DFT results

Q: What does rVV10 give for silicon tetrafluoride (SiF$_{4}$) [I$\bar{4}$3m, No. 217] (remark: doubtful: two programs disagree under rVV10)?
A: The volume is 15.2 Å³ per atom.
In the lab, it shows a volume of 15.83 Å³/atom (diffraction).

Task: estimate the DFT (LDA) result for alpha′-FeCo.
Answer: density of states within about 0.2 eV of the Fermi level 0.898 states/eV per atom, mean Fermi velocity 3.015 10⁵ m/s, spin polarisation near the Fermi level -70.68 % and largest spin moment on one atom 2.560 μB
Experimentally, it has an ordered moment of 2.9 μB (for Fe).

Q: What does DFT-r2SCAN give for Al$_{4}$Ga$_{2}$P$_{5}$As [P3m1, No. 156]?
A: The formation energy is -0.65 eV per atom.

Task: estimate the r²SCAN-L result for Mo$_{3}$WTa$_{4}$ [C2/m, No. 12] (remark: doubtful: it includes the strain energy of another functional's geometry).
Answer: formation energy -0.16 eV per atom

Task: estimate the rigid-ion Morse (force field) result for SiO2 [I41/amd] (remark: doubtful: it relaxed to a cell whose proportions differ from the given one's by over 8%).
Answer: energy relative to the P41212 structure 213.6 meV/atom

Task: estimate the DFT-PBEsol result for Pd$_{2}$La$_{2}$O$_{7}$ [Fd$\bar{3}$m, No. 227].
Answer: formation energy -1.90 eV per atom

Q: What does DFT-r2SCAN give for YPdGeSi [Cmcm]?
A: The density is 6.589 g/cm³, the mean distance to the nearest neighbour is 2.610 Å, the lattice constant a is 4.096 Å, the lattice constant b is 17.32 Å, the lattice constant c is 4.207 Å and the mean distance from the Pd site to its 5 nearest neighbours is 2.425 Å.

Task: estimate the DFT-PBEsol result for Ba5Ga5Sn [P-6m2] (+2.4% biaxial strain in the (0001) plane).
Answer: density of states within about 0.4 eV of the Fermi level 0.421 states/eV per atom, energy relative to the unstrained cell 6.073 meV/atom and mean in-plane stress, positive in tension 1.472 GPa